Calculated properties

r²SCAN+rVV10 predicts that cubic RbBH₄ [F4̄3m, No. 216] has a net magnetic moment μ of 0.0 μB per atom.
r²SCAN+U gives ZnCo(PO₄)(OH) [P1̄, No. 2] a net magnetic moment μ of 0.0 μB per atom.
DFT (r2SCAN) predicts that SrCaPb₂S₄ [P2₁/m, No. 11] has a net magnetic moment μ of 0.0 μB per atom.
DFT (r2SCAN) predicts that HoCuSnCl6 [R-3] (remark: 4f moments left out) has a net magnetic moment μ of 0.0 μB per atom.
r²SCAN+rVV10 predicts that Sr2BeSb2 [Ibam] has a net magnetic moment μ of 0.0 μB per atom.
In experiments on La2CoMnO6 (P21/c), the saturation moment per atom is 0.568 μB (powder, 5 K, vibrating-sample magnetometry at 5 T). DFT (r2SCAN) gives La₂CoMnO₆ [C2/m, No. 12] a net magnetic moment μ of 0.6 μB per atom.
r²SCAN+rVV10 gives K₂TeI₂Cl₄ [C2/m, No. 12] a net magnetic moment μ of 0.0 μB per atom.
DFT (r2SCAN) predicts that SiBCP [R3m, No. 160] has a net magnetic moment μ of 0.0 μB per atom.
HSE06+D3 gives Bi2Te3 [R-3m] a net magnetic moment μ of 0.0 μB per atom.
r²SCAN+rVV10 predicts that BiTeBr [P3m1, No. 156] has a net magnetic moment μ of 0.0 μB per atom.
r²SCAN+rVV10 predicts that CrVO4-type TiPO₄ [Cmcm, No. 63] has a net magnetic moment μ of 0.0 μB per atom.
hybrid DFT (HSE06) predicts that ScCuSn [P6₃mc, No. 186] has a net magnetic moment μ of 0.0 μB per atom.
DFT-PBEsol gives CaHf₂S₄ [P2/m, No. 10] a net magnetic moment μ of 0.0 μB per atom.
DFT (r2SCAN) gives Sc₂Ni₂Sn [Immm, No. 71] a net magnetic moment μ of 0.0 μB per atom.
DFT (r2SCAN) predicts that LiTi2Zn2Al [P4/mmm] has a net magnetic moment μ of 0.0 μB per atom.
DFT (r2SCAN) predicts that Li₃SmSb₂ [P3̄m1, No. 164] (remark: 4f moments left out) has a net magnetic moment μ of 0.0 μB per atom.
DFT-PBE predicts that AlAsO4 [Cmmm] has a net magnetic moment μ of 0.0 μB per atom.
DFT-PBEsol predicts that wolframite-type ScNbO4 [P2/c] has a net magnetic moment μ of 0.0 μB per atom.
DFT (r2SCAN) gives RbGeCl₃ [R3c, No. 161] a net magnetic moment μ of 0.0 μB per atom.
hybrid DFT (HSE06) predicts that Na₂TiO₂S [C2/c, No. 15] has a net magnetic moment μ of 0.0 μB per atom.
r²SCAN+rVV10 predicts that K3Li2Bi4 [I4/mmm] has a net magnetic moment μ of 0.0 μB per atom.
DFT (r2SCAN) gives MgZrS₂ [P4/mmm, No. 123] a net magnetic moment μ of 0.0 μB per atom.
DFT (r2SCAN) predicts that Mg₂PdPt₄Zn₃ [P4mm, No. 99] has a net magnetic moment μ of 0.0 μB per atom.
DFT (r2SCAN) predicts that SrBeO2 [R-3c] has a net magnetic moment μ of 0.0 μB per atom.
r²SCAN+rVV10 predicts that Sr₄SbAsO [I4mm, No. 107] has a net magnetic moment μ of 0.0 μB per atom.
DFT-PBEsol gives HfB₁₂ [Fm3̄m, No. 225] a net magnetic moment μ of 0.0 μB per atom.
r²SCAN+rVV10 gives MgAgGe [P4/nmm, No. 129] a net magnetic moment μ of 0.0 μB per atom.
DFT (r2SCAN) predicts that CsCl-type LuHg [Pm3̄m, No. 221] has a net magnetic moment μ of 0.0 μB per atom.
r²SCAN+rVV10 gives KAsF₆ [P3̄, No. 147] a net magnetic moment μ of 0.0 μB per atom.
DFT (r2SCAN) predicts that HgAs₂O₆ [P6₃/mcm, No. 193] has a net magnetic moment μ of 0.0 μB per atom.
DFT (r2SCAN) predicts that KWO2N [P4mm] has a net magnetic moment μ of 0.0 μB per atom.
DFT (r2SCAN) gives Zr₂ZnGa₃Al₂ [I4mm, No. 107] a net magnetic moment μ of 0.0 μB per atom.